Simulation summary

Q: What does MVS give for ScZrP2 in I41/amd?
A: The calculated bandgap energy is 0.0 eV.

Q: What does HSE06 give for CeCuGe in P6$_3$/mmc (+0.8% biaxial strain parallel to (0001))?
A: The density of states within about 0.2 eV of the Fermi energy is 0.122 states/eV per atom, the spin polarisation near the Fermi level is 43.93 %, the maximum atom-resolved spin moment is 1.000 μB, the strain energy is 1.624 meV per atom and the mean biaxial stress (tension positive) is 1.477 GPa.
As measured, unstrained CeCuGe (P63/mmc) has an ordered moment of 1.11 μB (for Ce, 1.5 K, neutron powder diffraction).

Task: estimate the r2SCAN+SOC result for Hf$_3$InN in Cmcm (remark: doubtful: it includes the strain energy of another functional's geometry).
Answer: E$_f$ -1.0 eV atom⁻¹

Task: estimate the SevenNet-l3i5 (machine-learned potential) result for PbTe in P63/mmc (+0.8% uniaxial strain along [11-20]) (remark: without LO-TO splitting).
Answer: highest phonon wavenumber at q = 0 (without LO–TO splitting) 97 cm^-1
Experiment gives unstrained PbTe (rocksalt, Fm-3m) a highest zone-centre phonon of 31.46 cm⁻¹ (296 K, inelastic neutron scattering).